Calculated properties

When marcasite FeTe2 is calculated with r2SCAN meta-GGA, the volume is 21.2 Å³/atom. Experiment gives it a volume of 21.44 Å³/atom (diffraction).

We ran r2SCAN meta-GGA on Nb4GaC3 [P63/mmc] and found that its volume is 12.9 Å³/atom.